wurtzite CdSe / r2SCAN+rVV10 / volume 28.4 Å³/atom; vs experiment: volume = 28.05 Å³/atom (diffraction)
CdCsSe3Tm [#63] / r2SCAN+rVV10 / volume 30.4 Å³/atom
corundum-type Ga2O3, ISPIN = 1 / r2SCAN / volume 9.6 Å³/atom; vs experiment: Ga2O3 (C2/m): volume = 10.44 Å³/atom (273 K, diffraction)
ordered Mg0.5Zn0.5S [#33] / r2SCAN+rVV10 / volume 20.9 Å³/atom
InO4Ru [#13] / r2SCAN / volume 11.6 Å³/atom
Pt3Y4 [#220] / r2SCAN / volume 23.6 Å³/atom
Cu2O7Sr4 [#65] / r2SCAN / volume 16.5 Å³/atom
C4NSc8 [#166] / r2SCAN / volume 15.8 Å³/atom
Ge2MgTe4 [#166], ISPIN = 1 / r2SCAN+rVV10 / volume 27.4 Å³/atom
Co25Ru4 [I-43m] / r2SCAN / volume 11.3 Å³/atom
Sb2Se3 [#162] / r2SCAN / volume 45.1 Å³/atom; vs experiment: Sb2Se3 (Pnma): volume = 27.09 Å³/atom (diffraction)
GeIr [#62] / PBEsol / volume 15.4 Å³/atom; vs experiment: volume = 15.37 Å³/atom (diffraction)
SrTe2 [#140] / r2SCAN / volume 35.2 Å³/atom
CaInNSr [#63] / r2SCAN / volume 24.4 Å³/atom
Al7Cu4GeO16 [#10] / r2SCAN+U / volume 9.5 Å³/atom
ordered W0.125Mo0.875 [#123] / r2SCAN / volume 15.7 Å³/atom
MgO6Sb2 [#136] / HSE06 / volume 11.2 Å³/atom; vs experiment: volume = 10.97 Å³/atom (diffraction)
BaCs3Cu4O32S8 [#1] / r2SCAN+U / volume 14.5 Å³/atom
SbTeSe4 [P2/m] / optB86b-vdW / volume 26.8 Å³/atom
AuHf8Ti15O48 [Cm] / r2SCAN / volume 11.6 Å³/atom
BaIn2P2 [#11] / r2SCAN+rVV10 / volume 27.2 Å³/atom; vs experiment: volume = 26.92 Å³/atom (90 K, diffraction)
Br6CaRb4 [#167] / r2SCAN / volume 38.0 Å³/atom
Cr5V4 [#139] / r2SCAN / volume 12.7 Å³/atom
Cu2KNbS4 [#40] / r2SCAN / volume 23.6 Å³/atom
Sr3WO6 [P21/c] / r2SCAN+rVV10 / volume 14.6 Å³/atom
Ge2Ni3Ru [#26] / r2SCAN / volume 12.3 Å³/atom
Ca3HoPd4 [#123] / r2SCAN / volume 21.4 Å³/atom
Bi2Sc5Sn2 [#64] / r2SCAN+rVV10 / volume 24.5 Å³/atom
Ti53GaC27N27 [P1] / r2SCAN / volume 9.8 Å³/atom
La17O36Sc6Sr [#1] / HSE06 / volume 16.5 Å³/atom
CaInO2Cl [C2/m] / r2SCAN+rVV10 / volume 17.8 Å³/atom
BiLuO4 [#125] / B3LYP / volume 13.0 Å³/atom